CdZrCSe (P3m1); PW91 (remark: doubtful: it includes the strain energy of another functional's geometry); formation energy: 0.00 eV atom⁻¹
trigonal CdMgS2 (P3m1, no. 156), (11-20)-oriented surface, 4.1 Å thick layer; GGA-PBEsol; computed electronic band gap: 2.92 eV
tetragonal AgAuRe2O8 (I-4, no. 82); LAK (remark: doubtful: it includes the strain energy of another functional's geometry); ΔE_mix vs. I41/a AgReO4 and I41/a AuReO4: 0.099 meV/atom
monoclinic GaAl3As4 (Pm, no. 6), neutral O interstitial (O_{i}), 32-atom cell, μi = μi(pure element); SevenNet-0 (machine-learned potential); E_form: -1.20 eV
monoclinic Ta5NbN3 (Cm, no. 8); GGA-PBEsol; electronic DOS in a window of about ±0.4 eV centered on the Fermi energy: 0.371 states/eV per atom; ΔE_mix vs. P-31m Nb2N and P-31m Ta2N: -2.619 meV/atom
hexagonal LaCl3 (P63/m, no. 176); HSE06 hybrid DFT; computed electronic band gap: 5.78 eV [observed: band gap = 7.0 eV]
L21 LuAu2In, (110)-oriented surface, 4.9 Å thick layer; GGA-PBEsol; WF: 3.95 eV
monoclinic Mo4ReS10 (Cm, no. 8), isolated sheet, thickness 1 layer; PBE+D3(BJ); energy of cleavage: 0.56 J/m²